Simulation summary

Calculations on Ba3Mg2 [P-3m1, No. 164] with r²SCAN yield a calculated band-gap energy of 0.00 eV.
With HSE06, we obtain for Cu3TaSe2S2 [Cmm2, No. 35] a calculated band-gap energy of 2.60 eV.
With HSE06, we obtain for Rb3LaAc2Te6 [C2/m, No. 12] a calculated band-gap energy of 2.44 eV.
Calculations on Na2Ni2USe4 [P-1] with r²SCAN yield a calculated band-gap energy of 0.00 eV.
With HSE06, we obtain for PbUZrO6 [P-31c, No. 163] a calculated band-gap energy of 3.07 eV.
Calculations on Tl2BiCuCl6 [I4mm] with HSE06 yield a calculated band-gap energy of 2.07 eV.
With r2SCAN+U, we obtain for Na2Np2O7 [C2/m] a calculated band-gap energy of 1.59 eV.
With HSE06, we obtain for PaNpZr2N4 [P2/m] a calculated band-gap energy of 0.00 eV.
Calculations on NiTe2 [P63mc] with HSE06 yield a calculated band-gap energy of 0.00 eV. Experiment gives NiTe2 (P-3m1) a band gap of 0 eV (a metal, no gap).
With HSE06, we obtain for Ca2(Se2O5)(SeO3) [P-1] a calculated band-gap energy of 4.92 eV.
Calculations on Cs2Na2TiTe4 [C222] with r2SCAN+rVV10 yield a calculated band-gap energy of 1.52 eV.
With HSE06, we obtain for Sr2FeIr2 [Immm, No. 71] a calculated band-gap energy of 0.00 eV.
With r²SCAN, we obtain for Mg2Rh5ZnP2 [P4/mbm, No. 127] a calculated band-gap energy of 0.00 eV.
Calculations on BaSr2Ag [Pnma, No. 62] with r²SCAN yield a calculated band-gap energy of 0.00 eV.
Calculations on K2TlRuCl6 [P-1, No. 2] with r2SCAN+rVV10 yield a calculated band-gap energy of 0.53 eV.
Calculations on BiScO3 [R3c] with HSE06 yield a calculated band-gap energy of 4.29 eV.
With HSE06, we obtain for RuIrTe4 [P21/c, No. 14] a calculated band-gap energy of 0.00 eV.
Calculations on ScHfPd4 [C2/m, No. 12] with r²SCAN yield a calculated band-gap energy of 0.00 eV.
With HSE06, we obtain for NiRhCu [P3m1, No. 156] a calculated band-gap energy of 0.00 eV.
With r²SCAN, we obtain for Ce2MgN2Se2 [C2/m, No. 12] a calculated band-gap energy of 0.86 eV.
With HSE06, we obtain for NaTl2USe4 [P2/m, No. 10] a calculated band-gap energy of 1.17 eV.
With HSE06, we obtain for Sr3Th2NpN6 [C2/m, No. 12] a calculated band-gap energy of 1.27 eV.
With HSE06, we obtain for Mn2ScO5 [Pbam, No. 55] a calculated band-gap energy of 3.05 eV.
Calculations on K4Tb3TmSe8 [R-3m] with HSE06 (remark: 4f levels left out) yield a calculated band-gap energy of 2.68 eV.
Calculations on La2ZrSe5 [Pnma, No. 62] with HSE06 yield a calculated band-gap energy of 1.42 eV.
Calculations on Sr6Pd2PtN [P21/c] with r²SCAN yield a calculated band-gap energy of 0.00 eV.
With HSE06, we obtain for C24H26N4O4 [P-1] a calculated band-gap energy of 3.32 eV.
With HSE06, we obtain for Sb2SeS2 [C2/m] a calculated band-gap energy of 1.43 eV. Experimentally, Sb2SeS2 (alloy, Pnma) has a band gap of 1.42 eV (film, optical transmission).
Calculations on NiRhZnIn [Pmmm, No. 47] with r²SCAN yield a calculated band-gap energy of 0.00 eV.
With HSE06, we obtain for Na(H3PO4)(HSO4) [P21, No. 4] a calculated band-gap energy of 7.85 eV.
With r²SCAN, we obtain for BaFeSi3 [I4mm, No. 107] a calculated band-gap energy of 0.00 eV.
With HSE06, we obtain for Na3LaCe2S6 [C2/m, No. 12] a calculated band-gap energy of 2.85 eV.